When Cu3V in No. 225 is calculated with PET-OMat-S (machine-learned potential), the Hill-averaged shear modulus GH is 51.28 GPa, the Young's modulus E in the Hill approximation is 138.8 GPa, the C11 is 275.8 GPa, the C12 is 48.45 GPa, the C13 is 148.6 GPa and the C33 is 176.5 GPa.

We ran PET-OMat-S (machine-learned potential) on Rb3AgNa2Li2Te4 in Fmm2 and found that its lowest zone-center optical phonon frequency (negative if imaginary) is -52.57 cm-1.

When C22H12S4 in No. 2 (at 3 GPa) is calculated with HSE06+D3, the electron effective mass m* is 2.70 m_0.

When ZnPd4Sr2Ge3 in No. 115 (in the unit cell of Sr2Pd4ZnSi3) is calculated with OFR2, the average DOS within approximately ±0.2 eV of the Fermi level is 0.489 states/eV per atom.

As measured, CoF2 (rutile, P42/mnm) has an ordered moment of 2.57 μB (powder, for Co, neutron diffraction). We ran PBEsol on PdF2-type CoF2 (all spins aligned parallel) and found that its average DOS within approximately ±0.4 eV of the Fermi level is 1.158 states/eV per atom, its spin polarization near the Fermi level is -99.55 % and its maximum atom-resolved spin moment is 2.673 μB.

We ran PBEsol on CsCrTeO6 in P312 (at 5 GPa) and found that its V/N is 15 A^3/atom.

When MnHf2 in No. 139 is calculated with r²SCAN, the crystallographic density Dx is 12.80 g/cm³, the average nearest-neighbor distance ⟨dNN⟩ is 2.720 Å, the a is 3.202 Å, the unit-cell edge length c is 10.42 Å and the mean bond length between the Hf site and its 14 nearest neighbours is 3.073 Å.

In experiments on Cu2ZnGeS4 (wurtz-stannite, Pmn21), the band gap is 2.25 eV (direct). When Cu2ZnGeS4 in P1 is calculated with M08-HX, the computed energy band gap is 4.6 eV.

We ran r²SCAN on AgGdS2 in No. 166 (remark: without LO-TO splitting) and found that its highest phonon wavenumber at q = 0 (without LO–TO splitting) is 273 cm-1.

When Pb3Cd3LaCe in No. 115 is calculated with PBEsol, the formation energy is -0.4 eV/atom.

We ran PET-OMAD-S (machine-learned potential) on Al7AsSb6 in No. 119 and found that its Hill-averaged shear modulus GH is 29.82 GPa, its Young's modulus E in the Hill approximation is 75.31 GPa, its C11 is 98.18 GPa, its C12 is 21.32 GPa, its C13 is 39.61 GPa and its C33 is 78.19 GPa.

When HgCdBe6Se8 in No. 216 is calculated with HSE06, the computed energy band gap is 2.8 eV.